crystal & symmetry & case & theory & remark & result & lab value \\
\hline
orthorhombic Ca-Mg-Ni-In compound CaMgNi$_2$In$_4$ & Amm2, #38 & Ba$_{\mathrm{Ca}}$, on 1 of 4 sublattice sites & r²SCAN & - & mean density of states in a window of roughly ±0.4 eV centred on E$_F$ 0.400 states/eV per atom & - \\
monoclinic gallium scandium aluminum nitride (GaSc$_2$Al$_2$N$_5$) & C2/m, #12 & - & r²SCAN & - & mean interatomic distance between gallium and its 6 nearest neighbouring atoms 2.153 Å & - \\
tetragonal barium gold indium oxide (Ba$_2$AuInO$_4$) & P4/mmm, #123 & - & HSE03 & - & calculated largest eigenvalue gap in the neighborhood of the Fermi level 2.570 eV; calculated energy gap between occupied and unoccupied states 2.570 eV & - \\
Mn-Au-Cu compound MnAu$_8$Cu$_2$ & - & thin film exposing the (110) face, ≈8-Å-thick layer with the outermost Au substituted by Pd, indices in the ordered crystal's lattice basis & WC & - & WF 4.79 eV & - \\
rhombohedral ZnSb$_2$Te & R3m, #160 & - & HSE06+D3(BJ) & - & calculated largest eigenvalue gap in the neighborhood of the Fermi level 0.271 eV; calculated energy gap between occupied and unoccupied states 0.271 eV & - \\
monoclinic MgGe$_2$O$_5$ & C2/c, #15 & Al$_{\mathrm{Ge}}$ (4-fold site), on 1 of 8 sublattice sites & HSE06 & - & calculated largest eigenvalue gap in the neighborhood of the Fermi level 2.947 eV; calculated energy gap between occupied and unoccupied states 1.696 eV; net magnetic moment of the simulation cell (spin only) 1 μ_B; maximum atom-resolved spin moment 0.691 μ_B & - \\
rhombohedral Ba$_3$SiS$_4$O & R3m, #160 & - & DD-r2SCANH & - & optical absorption threshold at 10 per micron 5.133 eV; reflectivity at 589 nm 11.47 %; index of refraction at 589 nm 2.025; 589 nm extinction coefficient 0.000; index of refraction at 193 nm 2.556; 193 nm extinction coefficient 0.678 & - \\
tetragonal strontium nickel antimonide (Sr$_3$Ni$_4$Sb$_4$) & I-42m, #121 & neutral Ni$_{\mathrm{Sb}}$, 33-atom simulation cell, with respect to the elemental phases & MACE-MPA-0 (machine-learned potential) & - & formation enthalpy 1.82 eV & - \\
rhombohedral Ca-Rh-In compound CaRh$_2$In & R-3m, #166 & - & mBEEF & - & calculated bandgap energy 0.00 eV & - \\
cubic Ti-In compound Ti$_3$In & Pm-3n, #223 & neutral Va$_{\mathrm{Ti}}$, supercell of 32 atoms, under indium-rich conditions & GGA-PBEsol & - & formation enthalpy 1.86 eV & - \\
ZrTiTa12W2 & Fm-3 & - & PET-MAD-S 1.6 (machine-learned potential) & - & speed of sound (shear waves, polycrystal) 2.079 km/s; Debye temperature Θ$_D$ from the average sound velocity 263.6 K & - \\
trigonal rubidium osmium fluoride (Rb$_2$OsF$_6$) & P-3m1, #164 & neutral Va$_{\mathrm{F}}$, 27-atom simulation cell, with respect to the elemental phases & r²SCAN & doubtful: the cells may differ in a second way, such as a distortion that only some of them made, so their differences needn't come from the stated change & formation enthalpy 4.19 eV & - \\
CrFeSi & F-43m & (110) surface, 9.4 Å film & TM & - & WF 4.67 eV & - \\
tetragonal Pd-Au-In compound PdAuIn$_4$(101) slab & P4/mmm, #123 & film 3.7 angstroms in thickness & r2SCAN+D3(BJ)-ATM & - & WF 4.02 eV & - \\
CaGa2Al2 & P4/nmm & (100) surface, 8.6 Å film & HSE06 & - & WF 3.92 eV & - \\
monoclinic Ir-Rh compound Ir$_2$Rh$_3$(010) slab & P2$_1$/m, #11 & film 3.8 angstroms in thickness & r2SCAN+SOC & - & calculated bandgap energy 0.00 eV & - \\
orthorhombic SiP & Pnnm, #58 & - & r2SCAN0 & - & calculated bandgap energy 2.11 eV & SiP (Cmc21): band gap = 1.71 eV \\
tetragonal Ba-Mg-Au-Zn compound BaMg$_2$AuZn(100) slab & I4mm, #107 & film 9.0 angstroms in thickness & PBEsol+D3(BJ) & doubtful: it includes the strain energy of another functional's geometry & E$_{surf}$ 0.99 J m-2 & - \\
monoclinic indium gallium aluminum phosphide (In$_2$GaAlP$_4$) & Pc, #7 & neutral Va$_{\mathrm{Al}}$, 32-atom supercell & LDA & doubtful: a label or description may not fit the structure that was computed & net magnetic moment of the simulation cell (spin only) 0.000 μ_B; maximum atom-resolved spin moment 0.000 μ_B & - \\
Sc3ZnC & Cmcm & - & vdW-DF3-opt2 & - & volume per atom 17.6 Å^3/atom & - \\
orthorhombic Ba$_2$Mn$_2$CoNiP$_4$ & C222, #21 & - & HSE06 & - & volume per atom 17.7 Å^3/atom & - \\
monoclinic magnesium cadmium tin oxide (MgCd$_3$Sn$_2$O$_6$) & Pm, #6 & neutral Va$_{\mathrm{Sn}}$ (site 1 of 2), 24-atom simulation cell, with respect to the elemental phases & r2SCAN+D3(BJ) & - & formation enthalpy 3.66 eV & - \\
monoclinic indium gallium arsenide (In$_2$GaAs$_3$) & Pm, #6 & C$_{\mathrm{As}}$ (site 3 of 6), on 1 of 12 sublattice sites & r²SCAN & - & cell parameter a 7.157 Å; cell parameter along the b axis 4.143 Å; lattice constant c 10.24 Å; average nearest-neighbor distance at the 4-coordinate dopant site 2.186 Å; change in cell volume per atom -4.420 % & - \\
tetragonal lanthanum scandium phosphide (LaScP) & I4/mmm, #139 & Zr$_{\mathrm{Sc}}$, doped with 25% zirconium & r2SCAN-L & - & mean density of states in a window of roughly ±0.4 eV centred on E$_F$ 1.164 states/eV per atom & - \\